Computed values

[DFT (PBEsol)] zinc-blende GaP (F-43m): vL = 6.12 km/s, transverse sound velocity = 3.58 km/s, Debye temperature (ΘD) = 431 K [lab value: longitudinal speed of sound = 6.32 km/s (298 K), transverse speed of sound = 3.75 km/s, Debye temperature = 460 K (zincblende, 0 K)]
[r2SCAN+D4] hcp technetium: vL = 6.61 km/s, transverse sound velocity = 3.42 km/s, Debye temperature (ΘD) = 470 K [lab value: longitudinal speed of sound = 6220 m/s (hcp, polycrystal, 298 K), transverse speed of sound = 3270 m/s (hcp, polycrystal, 298 K), Debye temperature = 411 K (A3)]
[r2SCAN+rVV10] α-titanium silicon carbide: vL = 9.36 km/s, transverse sound velocity = 5.76 km/s, Debye temperature (ΘD) = 828 K [lab value: longitudinal speed of sound = 9.142 km/s (polycrystal, ultrasonic pulse-echo), transverse speed of sound = 5570 m/s (312 MAX phase), Debye temperature = 784 K (polycrystal, from elastic constants, ultrasonic pulse-echo)]
[vdW-DF3-opt2] A15 V3Ga (Pm-3n): vL = 5.38 km/s, transverse sound velocity = 1.51 km/s, Debye temperature (ΘD) = 215 K [lab value: Debye temperature = 310 K (0 K, calorimetric, argon-quenched from 1250 °C)]
[MS2] gamma-CuI (F-43m): vL = 3.33 km/s, transverse sound velocity = 1.65 km/s, Debye temperature (ΘD) = 183 K [lab value: longitudinal speed of sound = 2.797 km/s (zincblende, single crystal, 300 K, Hill average of single-crystal constants, ultrasonic pulse), Debye temperature = 181 K (zincblende)]
[DFT (PBEsol)] magnesium oxide (Fm3̄m): vL = 9.53 km/s, transverse sound velocity = 5.92 km/s, Debye temperature (ΘD) = 920 K [lab value: longitudinal speed of sound = 9.707 km/s (rock salt, 300 K, Hill average of single-crystal elastic constants, ultrasonic pulse), transverse speed of sound = 6.04 km/s (isotropic average), Debye temperature = 945 K (300 K, from elastic constants)]
[RPBE] γ′-trinickel aluminide: vL = 6.21 km/s, transverse sound velocity = 3.39 km/s, Debye temperature (ΘD) = 488 K [lab value: Debye temperature = 391 K (calorimetric, specific heat)]
[PBE+D3] K2NiF4-type distrontium ruthenate: vL = 6.22 km/s, transverse sound velocity = 3.30 km/s, Debye temperature (ΘD) = 459 K [lab value: Debye temperature = 414 K (polycrystal, calorimetric)]
[PBE+D3] C₂CoLu (Amm2): vL = 5.86 km/s, transverse sound velocity = 3.35 km/s, Debye temperature (ΘD) = 491 K [lab value: Debye temperature = 444 K (orthorhombic CeNiC2-type, calorimetric, low temperature specific heat)]
[BLYP] galena (lead(II) sulfide) (Fm3̄m): vL = 3.48 km/s, transverse sound velocity = 2.01 km/s, Debye temperature (ΘD) = 214 K [lab value: longitudinal speed of sound = 3450 m/s (300 K, ultrasonic pulse-echo), transverse speed of sound = 1910 m/s (NaCl type), Debye temperature = 227 K (cubic, single crystal)]
[r2SCAN+D3] Heusler NbNi₂Sn: vL = 5.25 km/s, transverse sound velocity = 2.29 km/s, Debye temperature (ΘD) = 308 K [lab value: Debye temperature = 208 K (Heusler)]
[AM05] MAX-phase CGeTi₂: vL = 7.51 km/s, transverse sound velocity = 4.51 km/s, Debye temperature (ΘD) = 631 K [lab value: Debye temperature = 728 K (211 MAX phase, from elastic constants)]
[MS2] boron subphosphide (R3̄m): vL = 13.7 km/s, transverse sound velocity = 8.90 km/s, Debye temperature (ΘD) = 1416 K [lab value: Debye temperature = 1160 K (boron carbide type, from elastic constants, sound velocities)]
[vdW-DF3-opt2] Co₃S₂Sn₂ (R3̄m): vL = 5.12 km/s, transverse sound velocity = 2.88 km/s, Debye temperature (ΘD) = 382 K
[r2SCAN+D3] RbBi2 (Fd-3m): vL = 2.50 km/s, transverse sound velocity = 1.19 km/s, Debye temperature (ΘD) = 120 K [lab value: Debye temperature = 127 K (single crystal, calorimetric, low-temperature specific heat)]
[optB88-vdW] CsO₆Os₂ (Fd3̄m): vL = 5.77 km/s, transverse sound velocity = 3.34 km/s, Debye temperature (ΘD) = 449 K [lab value: Debye temperature = 232 K (β-pyrochlore)]